First-principles data

We ran DFT-r2SCAN on Ge1 Si1 in P-6m2, #187 (remark: without LO-TO splitting) and found that its highest Γ-point phonon frequency is 468 cm-1. Experiment gives Si0.5Ge0.5 (diamond-type random alloy, Fd-3m) a highest zone-centre phonon of 490 cm⁻¹ (film, 300 K, Raman scattering).